Simulation summary

Task: estimate the PBEsol result for In3 N2 P1 in I$\bar{4}$m2.
Answer: energy of formation 0.05 eV/atom

Task: estimate the HSE06 result for Ga4 In1 P1 Sb4 in R3m.
Answer: calculated band gap 0.00 eV

Task: estimate the PBEsol result for C5 Ge1 Si4 in P3m1.
Answer: volume 10.6 Å³/atom

Q: What does DSH give for BiSbOS2 in Ima2 (on the lattice of YBiOS2)?
A: The calculated smallest direct gap is 1.677 eV.

Task: estimate the MACE-MPA-0 (machine-learned potential) result for Pb1 Se5 Sr4 in I4/m.
Answer: elastic constant C44 21.28 GPa, Poisson's ratio (Hill average) 0.242, longitudinal speed of sound in a polycrystal 3.983 km/s, transverse speed of sound in a polycrystal 2.324 km/s and elastic Debye temperature 244.2 K

Q: What does r2SCAN+D4 give for Ca1 O8 S2 Sr1 in R$\bar{3}$?
A: The calculated smallest direct gap is 7.057 eV.

Q: What does LDA give for Au1 Bi1 O8 W2 in I$\bar{4}$ (remark: doubtful)?
A: The hole mass (harmonic mean over directions) is 4.465 m_e.

Q: What does PBEsol give for CaYIrRh3 in R3m (+1.2% shear strain between [0001] and [1-100]) (remark: without LO-TO splitting)?
A: The top optical phonon is 265 cm-1.

Q: What does PET-OMat-S (machine-learned potential) give for Au1 Ga1 Se2 in P4$_{2}$/m (+1% equibiaxial strain in (110))?
A: The lowest optical phonon at the zone centre (negative if imaginary) is 40.60 cm⁻¹.

Task: estimate the PBEsol+U result for Cd3 Se4 Zn1 in Cm.
Answer: hole mass (harmonic mean over directions) 0.203 m_e

Task: estimate the HSE06+D3(BJ) result for 2H-tantalum disulphide (-1.5% uniaxial deformation along [11$\bar{2}$0]) (remark: without LO-TO splitting).
Answer: top optical phonon 424 cm-1
Measurements on unstrained TaS2 (2H, P63/mmc) find a highest zone-centre phonon of 404 cm⁻¹ (single crystal, 300 K, Raman spectroscopy).

Task: estimate the HSE06 result for scheelite-type zirconium orthogermanate (-0.75% equibiaxial strain in (001)).
Answer: strain normal to the (001) plane 0.665 %

Q: What does SG4 give for Au1 Cl2 Rb3 in Immm (remark: doubtful)?
A: The mean electron mass is 0.63 m_e.

Task: estimate the PBEsol result for silver aluminum disulfide in R3m.
Answer: energy of formation -0.72 eV/atom

Q: What does HSEsol give for Fe1 O3 Sc1 in Amm2 (remark: not the ground state)?
A: The largest spin moment on one atom is 3.986 μB.
Measurements on Fe1 O3 Sc1 (R3c) find an ordered moment of 3.71 μB (for Fe, roughly, at 5 K).

Q: What does PBEsol give for Bi1 Ti1 Zn1 in I4/mmm?
A: The energy of formation is -0.20 eV/atom.